Calculated properties

the bands' velocities (r²SCAN, with PBEsol's spin-orbit correction) predicts that kagome Bi5CsTi3 (spin-orbit: if heavy) has a r2SCAN plasma energy including any spin-orbit correction of 3.44 eV. G0W0@r²SCAN predicts that Sc3TiTa in Pnma (start: r²SCAN) has a τe at 2 eV (G₀W₀) of 3.3 fs, a G0W0 electron inelastic mean free path at 2 eV of 0.4 nm, a G0W0 hole lifetime at 2 eV of 2.5 fs, a G0W0 hole inelastic mean free path at 2 eV of 0.5 nm and a G0W0 electron inelastic mean free path at 5 eV of 0.2 nm. r²SCAN+rVV10 gives CsGe2Te4Tl in P21/c, no. 14 a total magnetic moment per atom of 0.0 μB/atom. r²SCAN predicts that GeNi3 in I4/mmm, no. 139 has a bulk elastic modulus of 214 GPa. r²SCAN+rVV10 predicts that As4Br4Cd5Hg3 in P2/m, no. 10 has an electron effective mass m* of 0.19 m_0. r²SCAN+rVV10 predicts that AlB2-type hafnium diboride in P6/mmm, no. 191 has a shear modulus G of 256 GPa and an E-modulus of 578 GPa. Experimentally, it has a shear modulus of 223 GPa (ceramic) and a Young's modulus of 500 GPa (polycrystal). PBE0 predicts that Ba7C6Ca2N20O15Si12 in P1, no. 1 has a total magnetic moment per atom of 0.0 μB/atom. r²SCAN gives BeAl2CSe2 in I-4m2 a D_calc of 3.87 g/cm^3, an energy relative to competing phases of 52 meV atom⁻¹ and an energy of cohesion of 4.58 eV/atom. r²SCAN+rVV10 predicts that bismuth antimonide (BiSb) in Imm2, no. 44 has a calculated Eg of 0.0 eV. r²SCAN predicts that CaRuAl4As2 in R-3m has a shear modulus G of 46 GPa and an E-modulus of 117 GPa. full matrix elements in PBEsol, on HSE06's bands predicts that Be4MgSTe4 in P3m1, no. 156 (carriers: holes) has a full-matrix-element hole mobility of 220 cm²/Vs. r²SCAN+rVV10 gives LaO4 in Pmn21, no. 31 (remark: without LO-TO splitting) an ω_max(Γ) of 1108 cm-1.